tetragonal Al4BaSi3 (P4/mmm, tetragonal), constrained to the BaMg4Si3 lattice | r2SCAN+D3(BJ) | density of states within about 0.2 eV of the Fermi level: 0.327 states/eV per atom
TaZr2P3 (I4/mmm) | WC | density of states within about 0.2 eV of the Fermi level: 0.518 states/eV per atom
monoclinic BiP6 (C2/m, monoclinic), +1.5% [001] uniaxial strain | DFT-LDA | density of states within about 0.2 eV of the Fermi level: 0.407 states/eV per atom
orthorhombic ordered Hf0.5Zr0.5WCr (Imm2, orthorhombic) | GGA-PBEsol | density of states within about 0.2 eV of the Fermi level: 0.541 states/eV per atom
RuPd2NiGe2 (P-4m2) | GGA-PBE | density of states within about 0.2 eV of the Fermi level: 0.755 states/eV per atom
L10 FeNi (P4/mmm, tetragonal) | GGA-PBE | density of states within about 0.2 eV of the Fermi level: 0.634 states/eV per atom | mean Fermi velocity: 4.849 10⁵ m/s | spin polarisation near the Fermi level: -51.41 % | largest spin moment on one atom: 2.828 μB; vs lab value: FeNi (alloy, Fm-3m): ordered moment 2.6 μB (for Fe, neutron diffuse scattering)
cubic CuHfLa2S6 (Fm-3m, cubic) | GGA-PBEsol | density of states within about 0.2 eV of the Fermi level: 0.292 states/eV per atom
TaWO4 (Cmmm) | r²SCAN | density of states within about 0.2 eV of the Fermi level: 0.418 states/eV per atom
cubic CGe3Si4 (P-43m, cubic), biaxially strained by +3% in the (111) plane, cell otherwise fixed | GFN1-xTB (tight binding) | density of states within about 0.2 eV of the Fermi level: 0.120 states/eV per atom | energy relative to the unstrained cell: 23.76 meV/atom | mean in-plane stress, positive in tension: 6.037 GPa
BaAl4 (I4/mmm), +4.5% biaxial strain in the (001) plane | PBE+D3 | density of states within about 0.2 eV of the Fermi level: 0.335 states/eV per atom | energy relative to the unstrained cell: 23.91 meV/atom | mean in-plane stress, positive in tension: 3.196 GPa
monoclinic C2I2SrZr (Cm, monoclinic), ε_biax = +0.8% in the (001) plane | PBE+D3(BJ) | density of states within about 0.2 eV of the Fermi level: 0.342 states/eV per atom | energy relative to the unstrained cell: 0.718 meV/atom | mean in-plane stress, positive in tension: 0.681 GPa
rhombohedral Au4SbSn (R3, rhombohedral), P = 2 GPa | r²SCAN | density of states within about 0.2 eV of the Fermi level: 0.363 states/eV per atom